Ca4Pt2FeNiN2 (space group #139), -1.6% (001) biaxial strain; DFT-r2SCAN; net spin moment 0.24 μB per atom
LuRhPt intermetallic (space group #74); r²SCAN+SOC; calculated band gap 0.00 eV
Ag4Br3I (space group #221); DFT-HSE06; calculated band gap 1.78 eV [lab value: AgBr0.75I0.25 (alloy, Fm-3m): band gap 2.45 eV (4.2 K, analysis of the indirect optical absorption edge)]
Ag2AlBS4 (space group #82); DFT-PBEsol; directional harmonic mean hole mass ⟨1/mh*⟩⁻¹ 0.837 m0; isotropic shear modulus μ (Hill approximation) 23.91 GPa; Young's modulus (Voigt–Reuss–Hill average) 65.78 GPa; C11 115.5 GPa; C12 76.46 GPa
NiSn4 intermetallic (space group #139); DFT-r2SCAN (remark: without LO-TO splitting); top zone-centre optical mode 171 cm-1
Mg2Pb2SnS5 (magnesium lead tin sulfide) (space group #160), +2.4% [0001] uniaxial strain; r²SCAN+rVV10+SOC; ΔE vs. the undeformed cell 3.249 meV/atom; applied uniaxial stress (σ > 0 for tension) 1.991 GPa
HfZr2CN2 (space group #71); PET-OMat-S (machine-learned potential); ΔHf -1.57 eV/atom
GaTaO4 (gallium tantalate) (space group #65), +2% [100] uniaxial strain; DD-r²SCANH; calculated lowest direct bandgap 4.050 eV